Simulation summary

DFT (r2SCAN) gives TaC in P6_3/mmc (treated as non-magnetic) a V/N of 11.1 A^3/atom. Measurements on TaC (Fm-3m) find a volume of 11.04 Å³/atom (diffraction).
DFT (r2SCAN) gives CdTi3C2 in R-3m a V/N of 13.4 A^3/atom.
rev-vdW-DF2 predicts that Te2S4 in Cmc2_1 has a V/N of 26.1 A^3/atom.
r²SCAN+U predicts that Fe2NiLi2O5 in C2/m has a V/N of 9.7 A^3/atom.